Formula & Symmetry & Case & Functional & Result & expt. \\
\hline
AuCd$_{2}$InSe$_{4}$ & Cm & - & HISS & calculated smallest direct gap 0.693 eV & - \\
CdSnGeZnO$_{4}$ & Pm & - & DD-r2SCANH & calculated smallest direct gap 2.130 eV & - \\
SrCdWMoO$_{8}$ & I-4 & - & DD-RSH-CAM+SOC & calculated smallest direct gap 5.969 eV & - \\
tetragonal germanium oxide & - & -2.25% biaxial strain in the (110) plane & hybrid DFT (HSE06) & calculated smallest direct gap 4.364 eV & unstrained GeO2 (rutile, P42/mnm): band gap = 4.6 eV \\
KCuTe & P6$_{3}$/mmc & - & HSE03 & calculated smallest direct gap 1.473 eV & - \\
Li$_{2}$MgZnAs$_{2}$ & P-4m2 & - & HSE12s & calculated smallest direct gap 1.796 eV; hole mass (harmonic mean over directions) 0.240 m_e & - \\
SnS2 & R-3m & -0.8% biaxial strain in the (0001) plane & HSE06+D3(BJ) & calculated smallest direct gap 2.542 eV; energy relative to the unstrained cell 1.539 meV/atom; mean in-plane stress, positive in tension -1.435 GPa & unstrained SnS2 (P-3m1): smallest direct gap = 2.88 eV (optical measurement) \\
In2Al3As3Sb2 & R3m & - & HISS+SOC & calculated smallest direct gap 0.283 eV & - \\
TiZr$_{2}$S$_{3}$Se$_{3}$ & P3m1 & on the lattice of HfZr2S3Se3 & r2SCAN+D3(BJ) & calculated smallest direct gap 0.571 eV & - \\
CuCNSe & P6$_{3}$mc & on the lattice of CuCNS & hybrid DFT (HSE06) & calculated smallest direct gap 3.121 eV & - \\
LaAlF$_{6}$ & Fm-3m & - & DFT (r2SCAN) & calculated smallest direct gap 7.374 eV & - \\
AlBN$_{2}$ & P-4m2 & +2% biaxial strain in the (001) plane, other dimensions held & DFT (LDA) & calculated smallest direct gap 2.945 eV & - \\